[BEEF-vdW] bcc Nb: mean atomic volume = 18.2 Å3/atom [experimental value: volume 18.56 Å³/atom (diffraction)]
[r2SCAN+D3(BJ)] Ca₂FeO₃Cl (P4/nmm): mean atomic volume = 14.2 Å3/atom [experimental value: volume 14.44 Å³/atom (diffraction)]
[PBEsol] Cu₁₂Zn₃Sn (P4/mmm), at a pressure of 4 GPa: mean atomic volume = 12.0 Å3/atom
[PET-MAD-S 1.6+D3(BJ) (machine-learned potential)] Cs₂PbHgCl₆ (Fm3̄m), uniaxial strain ∥ [111]: -3.6%: mean atomic volume = 32.2 Å3/atom
[SevenNet-l3i5 (machine-learned potential)] Pd₃CoPtNi₅ (Pm), (001) in-plane biaxial strain of +1.5%: mean atomic volume = 13.0 Å3/atom
[PBEsol] AgAlS₂ (Pna2₁), uniaxial strain ∥ [001]: -1.5%: mean atomic volume = 20.6 Å3/atom [experimental value: unstrained AgAlS2 (P3m1): volume 18.14 Å³/atom (diffraction)]
[HSE06] Pd₃In (Pm3̄m): mean atomic volume = 16.1 Å3/atom
[mBEEF] BaAg2SiSe4 (I-42m): mean atomic volume = 27.0 Å3/atom
[HSE06] SrSn2Se3 (Immm): mean atomic volume = 28.6 Å3/atom
[rev-vdW-DF2] In₂Ga₄Te₅Se (Cm), (010) in-plane biaxial strain of -3%: mean atomic volume = 30.0 Å3/atom
[PBEsol] Sn3Ge3SeS3Te2 (P1), P1 order with 38% unlike pairs: mean atomic volume = 24.2 Å3/atom
[HSE06] AuAgCl₆ (P312), (0001) in-plane biaxial strain of +2.25%: mean atomic volume = 25.7 Å3/atom
[PBEsol] CrPt₅ (P4/mmm), (001) in-plane biaxial strain of -0.5%: mean atomic volume = 14.3 Å3/atom
[HSE06] Pt₃Ag₂Cu₂ (C2/m): mean atomic volume = 14.9 Å3/atom
[r2SCAN] MoSe₃ (P6₃22): mean atomic volume = 23.4 Å3/atom
[PBEsol] ZrTiN2 (Cm): mean atomic volume = 10.6 Å3/atom